Simulation summary

crystal & space group & case & theory & result & observed \\
\hline
ordered Ga$_{0.25}$Al$_{0.75}$Sb & R3m, No. 160 & - & HSE06 & computed E$_g$^dir 1.282 eV & - \\
SnGeSi & P-3m1 & - & GFN1-xTB (tight binding) & V/N 26.0 A^3/atom & - \\
BeMgCd$_2$Te$_4$ (beryllium magnesium cadmium telluride) & P$\bar{4}$2m, No. 111 & - & PBEsol & relative permittivity ε$_r$ (electronic contribution, averaged over directions) 7.686; long-wavelength index of refraction (isotropic average) 2.772; birefringence Δn (n$_e$ − n$_o$) 0.018 & - \\
galena (PbS) & Fm-3m & +1% uniaxial strain along [110] & r²SCAN+SOC & V/N 26.4 A^3/atom & unstrained PbS (Fm-3m): volume = 25.91 Å³/atom (150 K, diffraction) \\
ordered In$_{1.5}$Al$_{0.5}$O$_3$ & P$\bar{6}$m2, No. 187 & +1.6% uniaxial strain along [11-20], other dimensions held & HSE06 & computed E$_g$^dir 3.126 eV; strain energy E$_s$ 2.412 meV atom⁻¹; axial stress under uniaxial loading (tensile positive) 4.263 GPa & - \\
Rb$_2$CdF$_4$ (rubidium cadmium fluoride) & I4/mmm, No. 139 & - & PBEsol & frequency of the lowest Γ-point optical mode (negative values denote imaginary frequencies) 45.72 cm-1 & - \\
ordered GaTe$_{0.125}$Se$_{0.875}$ & P3m1, No. 156 & -0.75% uniaxial strain along [11-20] & LDA & computed E$_{gap}$ 0.42 eV & - \\
Hf$_2$ZrTiO$_8$ (hafnium zirconium titanium oxide) & Cmm2, No. 35 & -2.4% biaxial strain in the (001) plane & HSE06 & V/N 11.7 A^3/atom & - \\
La$_2$N (lanthanum nitride) & P4/mmm, No. 123 & on the lattice of La2O & HSE06 & DOS near E$_F$ (about ±0.2 eV) 0.557 states/eV per atom; avg. Fermi velocity v$_F$ 6.037 10⁵ m/s & - \\
Mn2Fe4Al3In3 & I4/mmm & - & WC & net magnetization 0.97 Bohr magnetons per atom & - \\
NbCoPdSi$_2$ (niobium cobalt palladium silicide) & I$\bar{4}$m2, No. 119 & - & r2SCAN & net magnetization 0.24 Bohr magnetons per atom & - \\
Al$_3$CuAs$_2$Se$_2$ & P$\bar{4}$m2, No. 115 & - & PET-OMAD-S (machine-learned potential) & bulk modulus B$_0$ 69 GPa & - \\